DFT results

La3ScSe4O4 (space group C2) by DFT-LDA (remark: doubtful: it includes the strain energy of another functional's geometry) -> enthalpy of mixing ΔH_mix from the Cmce end members ScSeO and LaSeO 24.23 meV per atom
CaLaBiTe (space group R3m) by PET-OMAD-S (machine-learned potential) (remark: without LO-TO splitting) -> highest optical phonon frequency at Γ 156 1/cm
Ta4Nb3V (space group P4/mmm) by vdW-DF3-opt2 -> E_f 0.01 eV/atom
TaTiW8 (space group P-1) by DFT-LDA -> electronic density of states near the Fermi level (within about 0.4 eV) 0.504 states/eV per atom
PdSe (space group P4_2/mmc), external pressure of 3 GPa by vdW-DF3-opt1 -> electronic density of states near the Fermi level (within about 0.2 eV) 0.319 states/eV per atom, average Fermi velocity 2.755 10⁵ m/s
IrPdO4 (space group Cmmm), under biaxial strain of +2.25% in the (001) plane, other dimensions fixed by hybrid DFT (HSE06) -> electronic density of states near the Fermi level (within about 0.2 eV) 0.130 states/eV per atom, spin polarization near the Fermi level -26.23 %, largest on-site spin moment 0.605 μ_B, strain energy 17.57 meV per atom, mean in-plane normal stress in the tension-positive convention 11.26 GPa
BaPbSO6 (space group P312) by HISS+SOC -> B0 111 GPa
NaScBi2O6 (space group R3), -1.5% (0001) biaxial strain by DFT (PBEsol) (remark: doubtful) -> static k value 21.3
Li3Ga (space group Fm-3m), -1.2% (110) biaxial strain by HSEsol (remark: without LO-TO splitting) -> highest optical phonon frequency at Γ 408 1/cm
V8Pd (space group I4/mmm) by DFT (r2SCAN) (remark: without LO-TO splitting) -> highest optical phonon frequency at Γ 332 1/cm
Rb2KInBr4 (space group P2/m), uniaxial strain ∥ [001]: +2%, transverse dimensions constant by DFT (r2SCAN) -> mean nearest-neighbor separation 3.376 Å, shortest In–neighbor distance in the first coordination shell 3.360 Å, longest In–neighbour distance in the first coordination sphere 3.393 Å
KLuRuH6 (space group F-43m) by DFT (PBEsol) -> static k value 20.4
Ti2RuZn (space group P4/mmm) by DFT (r2SCAN) -> lowest q = 0 optical phonon frequency ν_opt (minus sign if imaginary) 156.4 1/cm
Ti5Ag (space group Cmmm) by DFT (r2SCAN) -> electronic density of states near the Fermi level (within about 0.2 eV) 1.412 states/eV per atom, direction-averaged Drude plasma frequency 3.282 eV, direction-averaged ρλ 11.01 10⁻¹⁶ Ω m²
Sc4RhPd3 (space group P4/mmm) by MACE-MPA-0 (machine-learned potential) -> B0 108 GPa
Mg2Cd3S3Te2 (space group R3m) by hybrid DFT (HSE06) -> average volume per atom 28.3 Å3/atom
InAlSb2 (space group P-4m2), -0.8% (001) biaxial strain by hybrid DFT (HSE06) -> average volume per atom 31.8 Å3/atom
BeZnTe2 (space group R3m), +1.2% biaxial strain in the (0001) plane by PBEsol+D3(BJ) -> average volume per atom 24.4 Å3/atom
SrRu2S4O2 (space group C2), -1% (001) biaxial strain by MS1 -> electronic density of states near the Fermi level (within about 0.2 eV) 0.507 states/eV per atom
Ta5Ni (space group C2/m) by hybrid DFT (HSE06) (remark: without LO-TO splitting) -> highest optical phonon frequency at Γ 188 1/cm
CuGeP2 (space group I-42d), under biaxial strain of +2% in the (001) plane, other dimensions fixed by PET-OMat-S (machine-learned potential) -> strain energy 8.097 meV per atom, mean in-plane normal stress in the tension-positive convention 3.260 GPa
AuSiAs (space group R3m), +3% strain applied along the [11-20] axis by DFT-LDA -> calculated energy gap 0.56 eV
ScCuSe2 (space group P-42_1m), keeping the ScCuS2 lattice by hybrid DFT (HSE06) -> calculated energy gap 1.49 eV
SrPdCu4 (space group P-6m2) by hybrid DFT (HSE06) -> electronic density of states near the Fermi level (within about 0.2 eV) 0.270 states/eV per atom, G_VRH 33.58 GPa, Young's modulus (Voigt–Reuss–Hill average) 88.60 GPa, c11 115.1 GPa, c12 57.92 GPa, c13 60.22 GPa
CdLa3O (space group Pm-3m), +1% strain applied along the [110] axis by hybrid DFT (HSE06) -> average volume per atom 26.5 Å3/atom
Ag2CdPbS2Se2 (space group Fmm2) by DFT (PBEsol) (remark: without LO-TO splitting) -> highest optical phonon frequency at Γ 265 1/cm
BiSeBr (space group P2_1/m) by DD-r²SCANH+SOC -> calculated direct gap Eg,dir 1.904 eV [expt.: BiSeBr (Pnma): smallest direct gap 1.54 eV (film, room-temperature photoluminescence peak)]
BaMg2AsBi (space group P3m1) by B3PW91 -> calculated direct gap Eg,dir 1.516 eV
ZrFeNiSi2 (space group I-4m2) by DFT-LDA (remark: doubtful: it includes the strain energy of another functional's geometry) -> E_f -0.83 eV/atom
TaZr3 (space group Pmm2) by DFT (r2SCAN) -> calculated energy gap 0.00 eV
Mg2SeTe (space group R-3m) by PET-OMAD-S (machine-learned potential) -> lowest q = 0 optical phonon frequency ν_opt (minus sign if imaginary) 78.03 1/cm
CaTiPd2 (space group P4/mmm) by DFT-LDA (remark: doubtful) -> average Fermi velocity 3.119 10⁵ m/s